With PBE0, we obtain for spinel Cr2FeS4 (Fd-3m) an atomic volume of 18.1 Å³/atom. When it is measured, the volume is 17.85 Å³/atom (diffraction).